{"compound": "HfZr2SiO8", "space_group": "P-4m2", "method": "vdW-DF-C09", "remark": "doubtful: it includes the strain energy of another functional's geometry", "formation enthalpy [eV/atom]": -3.26}
{"compound": "rock-salt NbC", "space_group": "Fm-3m", "method": "PBE", "c44 [GPa]": 165.2, "ν_VRH": 0.227, "aggregate compressional wave velocity V_P [km s⁻¹]": 8.592, "speed of sound (shear waves, polycrystal) [km s⁻¹]": 5.105, "elastic Debye temperature θ_D [K]": 750.4, "experiment": "C44 150 GPa (rock salt, single crystal), Poisson's ratio 0.22 (experiment of Brown et al. 1966), Debye temperature 761 K (NaCl type, calorimetric)"}
{"compound": "Fe3Pd", "space_group": "P-6m2", "method": "revPBE", "remark": "doubtful: it includes the strain energy of another functional's geometry", "formation enthalpy [eV/atom]": 0.25}
{"compound": "InBSb2", "space_group": "P3m1", "method": "PBEsol", "near-Fermi-level density of states (DOS, window half-width ≈ 0.2 eV) [states/eV per atom]": 0.245, "average Fermi velocity [10⁵ m/s]": 5.111}
{"compound": "TiNbN2", "space_group": "P321", "method": "MACE-MPA-0 (machine-learned potential)", "remark": "without LO-TO splitting", "highest Γ-point phonon frequency [cm⁻¹]": 628}
{"compound": "Nb2S5", "space_group": "Pbam", "method": "PBEsol", "average volume per atom [Å³/atom]": 25.9}
{"compound": "C", "space_group": "Fd-3m", "system": "(001)-plane biaxial strain: +3%", "method": "GFN1-xTB (tight binding)", "average volume per atom [Å³/atom]": 5.8, "experiment": "unstrained C (Fd-3m): volume 5.67 Å³/atom (diffraction)"}
{"compound": "Cu2WS2Se2", "system": "ultrathin sheet, strained +0.8% along both in-plane axes", "method": "PW91", "harmonic mean of the directional hole effective masses [mₑ]": 0.524}
{"compound": "TiSnSi2O8", "space_group": "P3", "method": "PBE", "density [g/cm3]": 2.486, "mean NN distance [Å]": 1.712, "lattice parameter along the a axis [Å]": 5.338, "length of lattice vector c [Å]": 9.492, "avg. NN distance at the Ti site (4 neighbors) [Å]": 1.816}
{"compound": "H4MnO2Br2", "space_group": "C2/m", "system": "under uniaxial strain of +2% in the [010] direction", "method": "r2SCAN+rVV10", "remark": "not the ground state", "highest spin moment of any atom [μB]": 4.540}
{"compound": "AgScO2", "space_group": "P3m1", "method": "LDA", "CBM effective mass [mₑ]": 0.42}
{"compound": "YSc3P4", "space_group": "R-3m", "method": "PBEsol", "density [g/cm3]": 3.785, "mean NN distance [Å]": 2.656, "lattice parameter along the a axis [Å]": 3.781, "length of lattice vector c [Å]": 36.96, "avg. NN distance at the P site (6 neighbors) [Å]": 2.672}
{"compound": "NaLaHf2O6", "space_group": "I-42m", "method": "MACE-MPA-0 (machine-learned potential)", "average volume per atom [Å³/atom]": 13.5}
{"compound": "MoB2", "space_group": "P6/mmm", "system": "on the lattice of VB2", "method": "PBEsol", "incompressibility [GPa]": 507, "experiment": "MoB2 (P6/mmm): bulk modulus 317 GPa (powder, synchrotron XRD in a diamond anvil cell to 32.1 GPa)"}
{"compound": "GeSi5C6", "space_group": "P3m1", "system": "constrained to the SnSi5C6 lattice", "method": "HSE06", "calculated bandgap energy [eV]": 2.69}
{"compound": "In4Te2SeS", "space_group": "Cm", "system": "(100)-plane biaxial strain: -2.25%", "method": "PET-OMat-S (machine-learned potential)", "energy relative to the unstrained structure [meV per atom]": 4.926, "average in-plane stress (tensile positive) [GPa]": -1.156}